First-principles data

Task: estimate the r²SCAN result for orthorhombic IrSi.
Answer: formation energy -0.73 eV/atom
Measurements on it find a formation enthalpy of -127.6 kJ/mol (powder, high-temperature mixing calorimetry).

Q: What does r²SCAN give for BaMg5Ge2 (Immm)?
A: The formation energy is -0.35 eV/atom.

Task: estimate the r2SCAN+D4 result for AlSiTe3 (P-31m).
Answer: bulk modulus 28 GPa

Task: estimate the r²SCAN result for CsMo6Te7 (R-3).
Answer: volume 28.9 Å³/atom

Task: estimate the r²SCAN result for ordered In0.75Ga0.25Sb (102) (I-42m) (remark: on (102), C next to Ga, H to Sb).
Answer: energy of CH4's fragments side by side in r2SCAN 0.84 eV

Q: What does r²SCAN give for Bi7GaV24O72 (C2) (spin polarization neglected)?
A: The density is 4.19 g/cm³ and the cohesive energy is 5.50 eV/atom.

Q: What does r²SCAN give for CdAlBiTe (R3m)?
A: The volume is 33.5 Å³/atom.

Q: What does r²SCAN give for MnFeCoNi (F-43m)?
A: The density is 7.95 g/cm³, the energy above competing phases is 60 meV/atom, the cohesive energy is 4.51 eV/atom and the states at Fermi level is 0.55 per eV per atom.

Task: estimate the r2SCAN, against HSE06's band edges result for calcium on the indium site in ZnInGaO4 (R3m).
Answer: defect's acceptor level, above the valence-band top 0.65 eV, defect's deepest level, from the nearer band edge 0.65 eV, peak of the defect's emission 1.58 eV and defect's classical barrier to capture 0.80 eV

Task: estimate the r²SCAN result for CaSc5Pd6 (P4/mmm).
Answer: density 6.76 g/cm³, energy above competing phases 1 meV/atom, cohesive energy 4.78 eV/atom and states at Fermi level 0.55 per eV per atom

Q: What does HSE06, on the structure from r2SCAN, of the electrons alone, at long wavelengths give for Y5Ru2O12 (C2/m)?
A: The birefringence is 0.695 and the refractive index is 2.297.

Task: estimate the HSE06 result for Sr2GeS4 (Ama2).
Answer: theoretical least direct gap 3.77 eV and theoretical band gap with spin-orbit coupling 3.77 eV

Task: estimate the r²SCAN result for Cu2NiSnO4 (P2/m).
Answer: density 6.31 g/cm³, energy above competing phases 21 meV/atom and cohesive energy 4.52 eV/atom

Task: estimate the DD-r2SCANH with spin-orbit coupling result for ordered Mg0.75Hg0.25S (P-43m).
Answer: theoretical band gap 3.66 eV

Q: What does an optimally tuned hybrid (PBE-based) give for KZn(CO3)F (P-6c2)?
A: The tuned share of exact exchange at short range is 35.5 % and the spread of the Wannier function that it's tuned on is 1.58 Å².

Q: What does r²SCAN give for HoTiGe (001) (P4/nmm)?
A: The adsorption energy of whole H2 in r2SCAN is -0.09 eV.